HgBe3S3Se (P3m1) by PET-OMat-S (machine-learned potential) => volume 18 Å³ per atom
AgIn (Pm) by DFT-r2SCAN => volume 21 Å³ per atom
α′-Ag3In (Pm-3m), P = 5 GPa by DFT-PBE => volume 18 Å³ per atom [measured: Ag3In (Pm-3m) at ambient pressure: volume = 17.79 Å³/atom (diffraction)]
Ni2In-type Rb2S (P63/mmc) by DFT-PBEsol => lattice constant a 5.471 Å, lattice constant c 7.343 Å, density 3.541 g/cm³, mean distance to the nearest neighbour 3.324 Å [measured: Rb2S (Fm-3m): density = 2.912 g/cm³ (given as specific gravity)]